- NiCr2O4 (I41/amd): r²SCAN+U volume 10.3 Å³/atom [measured: volume = 10.07 Å³/atom (diffraction)]
- rhombohedral ZnB₂O₄ (R3̄): r²SCAN+rVV10 volume 8.4 Å³/atom
- monoclinic ordered Ba₂.₅Sr₃.₅ScInIr₂O₁₂(1 1 0) surface (P2): r2SCAN surface energy 0.93 J/m2
- tetragonal KSrIr₃Si₃(0 0 1) surface (P4/nmm): r²SCAN+rVV10 surface energy 0.13 J/m2